{"formula": "trigonal Rb2NaMnH6(11-20) surface", "sg": "P-3m1", "case": "11.9 Å film", "xc": "HSE06", "remark": "doubtful: two programs disagree under PBEsol", "largest spin moment on one atom [μB]": 1.769}
{"formula": "Mn6Co5Ni", "sg": "Immm", "case": "(001) surface, 12.0 Å film", "xc": "r²SCAN+rVV10", "computed band gap [eV]": 0.00}
{"formula": "tetragonal Nb2MoZn(110) surface", "sg": "P4/mmm", "case": "9.2 Å film", "xc": "HSE06", "work function [eV]": 4.74}
{"formula": "Cs2K2TeSe", "sg": "Imma", "xc": "SOGGA11", "remark": "doubtful: it relaxed to a cell whose proportions differ from the given one's by over 8%", "volume [Å³ per atom]": 54.2}
{"formula": "LiScSi2O6 clinopyroxene", "sg": "C2/c", "xc": "r²SCAN", "volume [Å³ per atom]": 11.0, "measured": "volume 11.02 Å³/atom (diffraction)"}
{"formula": "NaSnF2Br", "sg": "P21/m", "case": "(010) surface, 8.1 Å film", "xc": "HSE12s", "electron affinity [eV]": 2.01}
{"formula": "Y2Zn2In", "sg": "P4/mbm", "case": "Sc substituting for Y, 1 in 12", "xc": "r²SCAN", "density of states within about 0.4 eV of the Fermi level [states/eV per atom]": 0.659}
{"formula": "orthorhombic SnPb2TeO4Br2", "sg": "Amm2", "xc": "rVV10", "computed band gap [eV]": 1.36}
{"formula": "HfTi2Al2", "case": "(100) film, about 7 Å thick (on the ordered crystal's own axes)", "xc": "HSE12s", "computed band gap [eV]": 0.00}
{"formula": "orthorhombic Rb3TaS2Se2", "sg": "Fmm2", "xc": "PBEsol", "elastic Debye temperature [K]": 129.8}
{"formula": "trigonal W4Se3Te5", "sg": "P3m1", "case": "Sb_Te defect (site 3 of 5), 1 in 15", "xc": "HSE06", "remark": "doubtful: it includes the strain energy of another functional's geometry", "substitution energy [eV]": 1.37}
{"formula": "trigonal TaSn2PtSe8", "sg": "P3m1", "case": "Ga_Sn defect (site 2 of 2), 12.5% Ga", "xc": "MS1", "density of states within about 0.4 eV of the Fermi level [states/eV per atom]": 0.289}